{"compound": "rock-salt yttrium arsenide", "method": "r²SCAN", "volume per atom [Å3/atom]": 24.7, "lab value": "volume = 24.21 Å³/atom (diffraction)"}
{"compound": "ZrSrBaS4", "space_group": "No. 107", "method": "B3PW91", "calculated Eg (direct) [eV]": 1.925}
{"compound": "La5Ag4Sn", "space_group": "P4/mmm", "system": "+1.12% shear strain between [110] and [001]", "method": "PET-OMat-S (machine-learned potential)", "E_strain [meV atom⁻¹]": 0.224, "shear stress τ [GPa]": 0.221}
{"compound": "InAg2SbSe4", "space_group": "No. 5", "method": "B1WC", "calculated bandgap [eV]": 1.43}
{"compound": "Mg2CrTl5B2", "space_group": "P4/mbm", "method": "GGA-PBE", "magnetic moment [Bohr magnetons per atom]": 0.41}
{"compound": "HgCd3S4", "space_group": "No. 38", "system": "+1.5% biaxial strain in the (010) plane", "method": "Stillinger-Weber (force field)", "volume per atom [Å3/atom]": 27.9}
{"compound": "Pb2CdSnSe2S2", "space_group": "Pm", "system": "+1.6% biaxial strain in the (100) plane, other dimensions held", "method": "r²SCAN", "E_strain [meV atom⁻¹]": 2.911, "⟨σ∥⟩ (tension positive) [GPa]": 1.162}
{"compound": "Ni5PdPt4", "space_group": "No. 123", "method": "PBEsol+DMFT", "maximum PM-phase persistent d-shell moment [μ_B]": 0.399, "largest instantaneous d-electron local moment [μ_B]": 1.070, "m*/m_band": 1.710}
{"compound": "C7H7NO3S", "space_group": "No. 2", "method": "rVV10", "remark": "doubtful", "average electron effective mass [m0]": 2.72}
{"compound": "RuNb2", "space_group": "No. 139", "method": "HSE", "density of states N(E) averaged over approximately EF ± 0.2 eV [states/eV per atom]": 0.508, "mean Fermi velocity ⟨vF⟩ [10⁵ m/s]": 5.722}
{"compound": "Hf4Si2CO", "space_group": "No. 164", "method": "HSE", "calculated bandgap [eV]": 0.00}
{"compound": "Zr6TiLu", "space_group": "No. 187", "method": "HSE", "calculated bandgap [eV]": 0.00}
{"compound": "InGeTe4", "space_group": "No. 36", "system": "at 1.5 GPa", "method": "r2SCAN+rVV10", "density of states N(E) averaged over approximately EF ± 0.4 eV [states/eV per atom]": 0.465}
{"compound": "AgCu2Sn3S8", "space_group": "No. 166", "method": "PET-OMat-S (machine-learned potential)", "lowest optical-branch frequency at the BZ center (negative for an imaginary mode) [1/cm]": 51.63}
{"compound": "WSSe", "system": "2D form", "method": "GGA-PBEsol", "remark": "doubtful", "electron affinity [eV]": 3.97}
{"compound": "FeMnYSi2", "space_group": "No. 22", "system": "at 12 GPa", "method": "r²SCAN", "density of states N(E) averaged over approximately EF ± 0.4 eV [states/eV per atom]": 0.497, "spin polarisation of the electronic states near the Fermi level [%]": -30.72, "largest local magnetic moment (spin contribution) [μ_B]": 2.311}